Formula & Symmetry & System & lab value & Method & Remark & Mean atomic volume [A^3/atom] \\
\hline
orthorhombic Ge₂Si₅C & No. 25 & - & - & PET-OMat-S (machine-learned potential) & - & 18.3 \\
orthorhombic MnFeNi₂ & No. 25 & - & - & PBEsol & - & 10.6 \\
rhombohedral Ti₂CN & No. 166 & - & - & PET-OMAD-S (machine-learned potential) & - & 9.6 \\
cubic K₂AgSbBr₆ & No. 225 & 1 GPa & - & LDA & - & 31.4 \\
orthorhombic GaB₂N₃ & No. 44 & (001) plane strained biaxially by -0.8% & - & PBEsol & - & 7.3 \\
tetragonal Y₂Sc₂InN₅ & No. 139 & - & - & PET-MAD-S 1.6 (machine-learned potential) & - & 13.0 \\
cubic NbFe₃ & No. 225 & - & - & PBE & - & 12.8 \\
FeZnO2 & P4mm & - & - & r2SCAN+rVV10 & doubtful: it relaxed to a cell whose proportions differ from the given one's by over 8% & 12.9 \\
rhombohedral ordered CoGe₀.₂₅Si₀.₇₅ & No. 146 & 3 GPa & - & PBEsol & - & 10.8 \\
orthorhombic ScPb₂NbO₆ & No. 25 & +0.5% uniaxial strain parallel to [010] & - & PBEsol & - & 13.7 \\
α-CsSnI₃ & No. 221 & +1.6% uniaxial strain parallel to [001] & unstrained CsSnI3 (Pnma): volume = 43.59 Å³/atom (300 K, diffraction) & PBEsol & - & 47.3 \\
rhombohedral MgIrAs₂ & No. 160 & - & - & PET-MAD-S 1.6 (machine-learned potential) & - & 23.4 \\
Cs2NaCoF6 & Fm-3m & -0.5% uniaxial strain along [111] & - & PET-OMat-S (machine-learned potential) & - & 16.8 \\
orthorhombic Rb₂Ge₂Cl₃I₃ & No. 47 & - & - & PET-OMat-S (machine-learned potential) & - & 36.3 \\
rhombohedral ordered Ge₀.₂Si₀.₈C & No. 160 & 1.5 GPa & - & rev-vdW-DF2 & - & 10.7 \\
B31 NiSi & - & (001) plane strained biaxially by +2.4% & unstrained NiSi (Pnma): volume = 12.09 Å³/atom (diffraction) & PBEsol & - & 12.1 \\
LuYAl2O6 & R32 & +1.5% biaxial strain in the (10-10) plane & - & PBEsol & doubtful: the cells may differ in a second way, such as a distortion that only some of them made, so their differences needn't come from the stated change & 10.1 \\
trigonal CaMg₂Bi₂ & No. 164 & +0.5% uniaxial strain parallel to [11̄00] & unstrained CaMg2Bi2 (P-3m1): volume = 29.76 Å³/atom (diffraction) & r2SCAN & - & 30.1 \\
tetragonal ordered W₀.₅Mo₀.₅O₃ & No. 139 & 2.5 GPa & - & MACE-MPA-0 (machine-learned potential) & - & 14.2 \\
hexagonal CaCdSn & No. 189 & - & - & PBE+D3(BJ) & - & 26.1 \\
monoclinic In₄GaAs₃Sb₂ & No. 8 & (010) plane strained biaxially by +1.6% & - & PBEsol & - & 30.1 \\
Nb₂AlC MAX phase & - & - & - & PET-OMat-S (machine-learned potential) & - & 14.8 \\
monoclinic HfTi₃Si₂Ge₂ & No. 6 & -2.4% uniaxial strain parallel to [100] & - & PET-OMAD-S (machine-learned potential) & - & 15.4 \\
ZrTi3S8 & P-4m2 & - & - & LDA & - & 19.1 \\
trigonal ordered Cd₀.₅Hg₀.₅Se & No. 156 & - & - & optB88-vdW & - & 30.6 \\
tetragonal ordered In₀.₇₅Ga₀.₂₅Te & No. 97 & (001) plane strained biaxially by +2.25% & - & PET-MAD-S 1.6 (machine-learned potential) & - & 33.2 \\
cubic HgO & No. 216 & - & HgO (Imm2): volume = 16.13 Å³/atom (diffraction) & PBEsol & - & 17.7 \\
LiScS2 & R-3m & -3% biaxial strain in the (0001) plane & - & PET-OMAD-S+D3(BJ) (machine-learned potential) & - & 15.8 \\
monoclinic CuIn₅Te₈ & No. 5 & - & - & PET-OMat-S+D3(BJ) (machine-learned potential) & - & 33.4 \\
cubic Sr₂InPO₆ & No. 225 & - & - & LDA & - & 11.2 \\
tetragonal KTlTeH₆ & No. 131 & 3 GPa & - & LDA & - & 13.1 \\
rhombohedral SrAl₂TiO₆ & No. 155 & - & - & MACE-MPA-0 (machine-learned potential) & - & 10.4 \\